Compound  Symmetry  Case  experimental value  Functional  Remark  Result
Th2Bi  I4/mmm  -  -  r²SCAN+rVV10  -  net magnetization 0.00 Bohr magnetons per atom
cesium scandium hafnium nitride (CsScHf3N5)  R3m  (0001)-oriented surface  -  DFT-r2SCAN  -  E_surf 1.08 J/m^2
NaPtAsS2  P21  -  -  DFT-r2SCAN  -  electron effective mass for density of states calculations 1.65 m_0; m*_DOS,h 2.66 m_0; r²SCAN mean hole effective mass mh* 1.05 m_0; smallest vertical gap to the next band up among states near the conduction band edge 0.69 eV; smallest principal value of the conduction-band effective mass tensor 0.45 m_0; heaviest principal electron mass 1.07 m_0
strontium magnesium telluride (SrMg2Te3)  Pnma  -  -  DFT-HSE06  -  calculated E_gap 2.30 eV
V3Si5As  C2  -  -  r²SCAN+rVV10  -  B0 182 GPa
Ca23HfW7PoO48  P-1  -  -  r²SCANh  -  calculated E_gap 2.11 eV
KNaSr3Ir8Si8  Cmmm  -  -  r²SCAN+rVV10  -  ΔHf -0.81 eV/atom
In5Ga3N8  P-4  start: HSE06  -  G0W0@HSE06 with spin-orbit coupling  -  calculated E_gap 1.52 eV
uranium zirconium carbide (UZr2C3)  Immm  (103)-oriented surface  -  DFT-r2SCAN  -  r2SCAN molecular adsorption energy of NH3 -0.78 eV
Lu2Co3Ga intermetallic  P6_3/mmc  (10-12)-oriented surface  -  RPBE  on (10−12), next to Co and Lu  dissociative adsorption barrier of gas-phase N2 (RPBE) 0.14 eV; DFT-RPBE N2 dissociation barrier relative to the adsorbed molecule 0.79 eV; RPBE energy of the N2 dissociation transition state relative to the gas-phase molecule and clean surface 0.14 eV; RPBE energy of N2 fragments coadsorbed on neighboring sites -0.98 eV
V2CN  P6_3/mmc  isolated Cu solute atom  -  DFT-r2SCAN  -  enthalpy of solution of Cu 2.75 eV; Cu solution enthalpy at saturation 2.75 eV; volume change per Cu solute atom 1.0 Å^3; excess of the dissolution enthalpy at saturation over its element-referenced value 0.00 eV
ZrIr intermetallic  Cmcm  -  ZrIr (Pm-3m): volume = 18.26 Å³/atom (diffraction)  DFT-r2SCAN  -  atomic volume 18.2 A^3/atom